Simulation summary

[DFT-PBE] cubic diamond (C), at 6 GPa (remark: without LO-TO splitting): maximum zone-center phonon frequency (no LO-TO splitting) = 1308 cm^-1 [lab value: C (diamond, Fd-3m) at ambient pressure: highest zone-centre phonon 1333 cm⁻¹ (single crystal, confocal micro-Raman)]
[DFT-PBE] Cu2PdSn in F-43m (remark: without LO-TO splitting): maximum zone-center phonon frequency (no LO-TO splitting) = 179 cm^-1
[PET-OMat-S (machine-learned potential)] PtNiGeSi in Pm, no. 6 (remark: without LO-TO splitting): maximum zone-center phonon frequency (no LO-TO splitting) = 375 cm^-1
[DFT-PBE] CsCaBr3 in P63/mmc, no. 194 (remark: without LO-TO splitting): maximum zone-center phonon frequency (no LO-TO splitting) = 266 cm^-1
[DFT-PBEsol] Ba2SnPbO6 in P4/mmm, no. 123 (remark: without LO-TO splitting): maximum zone-center phonon frequency (no LO-TO splitting) = 628 cm^-1
[r²SCAN+D3(BJ)] 1T-SnSe2, +5.4% shear strain between [1-100] and [0001] (remark: without LO-TO splitting): maximum zone-center phonon frequency (no LO-TO splitting) = 251 cm^-1
[PET-MAD-S 1.6 (machine-learned potential)] ordered HgTe0.75S0.25 in Cmmm, no. 65 (remark: without LO-TO splitting): maximum zone-center phonon frequency (no LO-TO splitting) = 271 cm^-1
[PET-OMAD-S (machine-learned potential)] Al4Sb3As in Amm2, +1.6% biaxial strain in the (001) plane (remark: without LO-TO splitting): maximum zone-center phonon frequency (no LO-TO splitting) = 341 cm^-1
[DFT-r2SCAN] RuIrGeSi in P4mm, no. 99 (remark: without LO-TO splitting): maximum zone-center phonon frequency (no LO-TO splitting) = 397 cm^-1
[EAM (force field)] TiMoAl2 in Amm2, no. 38 (remark: without LO-TO splitting): maximum zone-center phonon frequency (no LO-TO splitting) = 295 cm^-1
[PET-OMat-S (machine-learned potential)] MgMnTe2 in P-3m1, no. 164 (remark: not the ground state; without LO-TO splitting): maximum zone-center phonon frequency (no LO-TO splitting) = 236 cm^-1
[DFT-PBEsol] LaAl6 in Pm-3m (remark: without LO-TO splitting): maximum zone-center phonon frequency (no LO-TO splitting) = 586 cm^-1
[PET-OMat-S (machine-learned potential)] PdNiGeSi in Pm, no. 6 (remark: without LO-TO splitting): maximum zone-center phonon frequency (no LO-TO splitting) = 364 cm^-1
[PBE+D3(BJ)] ordered W0.5Mo0.5S0.5Se1.5 in Cm, no. 8 (remark: without LO-TO splitting): maximum zone-center phonon frequency (no LO-TO splitting) = 398 cm^-1
[MACE-MPA-0 (machine-learned potential)] YAl3N4 in Cmmm, no. 65 (remark: without LO-TO splitting): maximum zone-center phonon frequency (no LO-TO splitting) = 753 cm^-1
[PET-OMat-S (machine-learned potential)] ScAl5N6 in P3m1, no. 156 (remark: without LO-TO splitting): maximum zone-center phonon frequency (no LO-TO splitting) = 822 cm^-1